Computed values

AlGa4InSb6 (space group #156), uniaxial strain ∥ [11-20]: -3% by MACE-MPA-0 (machine-learned potential) → volume 30.4 Å³/atom
Ni3In (space group P63/mmc), -1.6% uniaxial strain along [1-100] by DFT (r2SCAN) → volume 12.6 Å³/atom
MgHgSe2 (space group I-42d), -1% uniaxial strain along [001] by DFT (LDA) → volume 26.9 Å³/atom
Pd, uniaxial strain ∥ [111]: -1.6% by DFT (r2SCAN) → volume 14.9 Å³/atom; vs experimental value: unstrained Pd (Fm-3m): volume 14.71 Å³/atom (diffraction)
AuNi5 (space group #123) by hybrid DFT (HSE06) (remark: doubtful) → volume 12.5 Å³/atom
A15 GaV3 (space group #223) by GAM → volume 13.7 Å³/atom
Al2As5In5Sb2 (space group #160) by PET-MAD-S 1.6 (machine-learned potential) → volume 28.6 Å³/atom
ClITl2 (space group #38), (001) in-plane biaxial strain of +0.5% by rVV10 → volume 36.1 Å³/atom
alpha-As2Se3 by DFT (LDA) (remark: doubtful: it relaxed to a cell whose proportions differ from the given one's by over 8%) → volume 23.0 Å³/atom; vs experimental value: volume 25.62 Å³/atom (diffraction)
O8SiZr3 (space group #121) by DFT (PBEsol) → volume 10.6 Å³/atom
InOF (space group P21/c) by rev-vdW-DF2 → volume 13.0 Å³/atom; vs experimental value: InOF (Fddd): volume 12.48 Å³/atom (diffraction)
Al2Se2Te (space group I41md), at 2 GPa by OFR2 → volume 26.3 Å³/atom
O3RuSr (space group #74) by DFT (r2SCAN) → volume 12.1 Å³/atom; vs experimental value: O3RuSr (Pnma): volume 12.08 Å³/atom (diffraction)
ScBiS3 (space group R3c) by PET-OMAD-S (machine-learned potential) → volume 23.4 Å³/atom
hexagonal CW (space group #187), uniaxial strain ∥ [0001]: +1.6% by DFT (r2SCAN) → volume 10.5 Å³/atom; vs experimental value: unstrained CW (P-6m2): volume 10.32 Å³/atom (diffraction)
η-Mn3N2, uniaxial strain ∥ [001]: -2.4% by hybrid DFT (HSE06) → volume 11.1 Å³/atom